Computed values

Calculations on monoclinic KNaSO4 (Cc, No. 9) with HSE06 yield a magnetic moment of 0.00 Bohr magnetons per atom.
With r²SCAN+U, we obtain for corundum (Al2O3) an average volume per atom of 8.5 Å3/atom. In experiments on it, the volume is 8.50 Å³/atom (diffraction).
With r²SCAN+rVV10, we obtain for tetragonal Ba3In2O5Cl2 (I4/mmm, No. 139) a ΔHf of -2.60 eV/atom.
Calculations on BaTiO3 (Cmc21) (compare: structure) with LDA yield a computed Kohn–Sham gap in the local-density approximation (LDA) of 2.00 eV. Experiment gives BaTiO3 (P4mm) a band gap of 3.3 eV (n-type).
Calculations on cubic ZnNiTe (F-43m, No. 216) with r²SCAN+rVV10 yield a computed band-gap energy of 0.00 eV.
Calculations on triclinic C2NS5Cl (P1, No. 1) with r²SCAN+D4 yield a volumetric mass density of 2.20 g cm⁻³ and an E_hull (compound itself excluded from the hull) of 260 meV/atom.
Calculations on tetragonal KLaF4 (P4/mmm, No. 123) with DD-r²SCANH with spin-orbit coupling yield a computed band-gap energy of 12.19 eV.
With r²SCAN, we obtain for tetragonal LuMnCoSi2 (I-4m2, No. 119) a ΔHf of -0.65 eV/atom.
Calculations on monoclinic NaYbSi2O6 (C2/c, No. 15) with r²SCAN yield a volumetric mass density of 4.71 g cm⁻³, an E_hull (compound itself excluded from the hull) of -7 meV/atom and an E_coh of 6.00 eV/atom.
With PBE, we obtain for tetragonal CaBe2GeSi (P4/nmm, No. 129) a bulk modulus B of 78 GPa.
Calculations on La4Pd3As4 (Imm2) with PBE yield a ΔHf of -1.27 eV/atom.
Calculations on monoclinic KNaAu2Se2 (P21/m, No. 11) with HSE06 yield a computed direct gap Eg^dir of 2.88 eV.
Calculations on orthorhombic BeInAsTe (Pmn21, No. 31) with r²SCAN+rVV10 yield a magnetic moment of 0.00 Bohr magnetons per atom.
Calculations on tetragonal Zr4Rh4Si7 (I4/mmm, No. 139) with r²SCAN yield a volumetric mass density of 6.97 g cm⁻³, an E_hull (compound itself excluded from the hull) of 9 meV/atom, an E_coh of 6.11 eV/atom and a DOS at EF of 0.41 per eV per atom.
Calculations on VIrSb (F-43m) with r²SCAN yield a largest local moment of 1.52 μ_B, a μ_0M_s of 0.00 T, an unsigned degree of spin polarisation at EF of 0.0 % and a FM stabilisation energy against the most favourable competing order of -41.7 meV per magnetic atom.
Calculations on triclinic NaLi5(CO3)3 (P1, No. 1) with DD-r²SCANH yield an excess of the smallest direct bandgap over the fundamental bandgap at the DD-r2SCANH level of 0.01 eV.
With r²SCAN+U, we obtain for rhombohedral LiBeNiCo3O8 (R3m, No. 160) (NM calculation) an average volume per atom of 8.5 Å3/atom.
Calculations on SrInGaAs2 (P-3m1) with r²SCAN+rVV10 yield a volumetric mass density of 5.36 g cm⁻³, an E_coh of 3.52 eV/atom and a DOS at EF of 0.002 per eV per atom.
Calculations on Tl2CdHfO4 (P2/m) with HSE06+D3 yield a computed direct gap Eg^dir of 2.02 eV, a bandgap calculated with spin–orbit coupling (SOC) of 1.14 eV, a volumetric mass density of 10.21 g cm⁻³ and an E_hull (compound itself excluded from the hull) of 103 meV/atom.
Calculations on monoclinic AlMoF6 (C2/m, No. 12) with r²SCAN+U yield a ΔHf of -3.21 eV/atom.
With r²SCAN, we obtain for cubic Cs3BiF6 (Pm-3n, No. 223) a volumetric mass density of 4.00 g cm⁻³ and an E_coh of 3.73 eV/atom.
With r²SCAN+rVV10, we obtain for tetragonal Na4HgF4 (I4/mmm, No. 139) a magnetic moment of 0.00 Bohr magnetons per atom.
Calculations on monoclinic KCuHfSe3 (P21/m, No. 11) with r²SCAN+rVV10 yield a magnetic moment of 0.00 Bohr magnetons per atom.
With PBE, we obtain for orthorhombic Nb5Si2B (Fmmm, No. 69) a volumetric mass density of 7.21 g cm⁻³, an E_hull (compound itself excluded from the hull) of 27 meV/atom, an E_coh of 6.94 eV/atom and a DOS at EF of 0.24 per eV per atom.
Calculations on tetragonal MoPt2Al7 (P4mm, No. 99) with r²SCAN yield a magnetic moment of 0.00 Bohr magnetons per atom.
With r²SCAN, we obtain for HfIrSi (Pnma) a magnetic moment of 0.00 Bohr magnetons per atom.
Calculations on Li2CoAlO4 (R-3m) with r²SCAN yield a bulk modulus B of 160 GPa.
Calculations on monoclinic BaCu(SeO3)2 (C2/c, No. 15) with r²SCAN yield a ΔHf of -1.44 eV/atom.
With r²SCAN, we obtain for Li2Mg5Ni3O10 (P-1) a bulk modulus B of 162 GPa.
Calculations on monoclinic CuBeInS3 (Cc, No. 9) with an optimally tuned hybrid (PBE-based) yield a tuned fraction of short-range exact exchange of 25.2 % and a Wannier function spread (tuning orbital) of 4.91 Å².
Calculations on Cu2Te (Fm-3m) with r²SCAN+rVV10 yield a magnetic moment of 0.00 Bohr magnetons per atom.
Calculations on Ni3Al3Si4 (Im-3m) with r²SCAN yield a magnetic moment of 0.00 Bohr magnetons per atom.